BEEF-vdW run on monoclinic GeSi5 [P2/c], (001) plane strained biaxially by +2% finished: me* = 0.29 m₀
PET-MAD-S 1.6 (machine-learned potential) run on tetragonal magnesium indium tin antimonide MgInSnSb [P4mm], uniaxial strain ε = -0.75% along [001] finished: energy difference ΔE with respect to the unstrained lattice = 0.327 meV per atom, axial stress under uniaxial loading (tensile positive) = -0.321 GPa
r²SCAN+D3(BJ) run on triclinic C10H6F6N2O2 [P-1], under 4 GPa finished: unit-cell parameter a = 4.970 Å, cell length b = 4.668 Å, lattice constant c = 9.433 Å, theoretical density = 2.280 g/cm^3, mean NN distance = 1.193 Å, smallest first-neighbour distance of carbon = 1.072 Å; vs measured: C10H6F6N2O2 (P-1): a = 5.09, b = 5.416, c = 10.141 Å (single crystal, 294 K, single-crystal diffraction, on the paper's own axes)
r2SCAN run on tetragonal intermetallic Ti2TaMoRh2 [P4mm] finished: bulk modulus = 173 GPa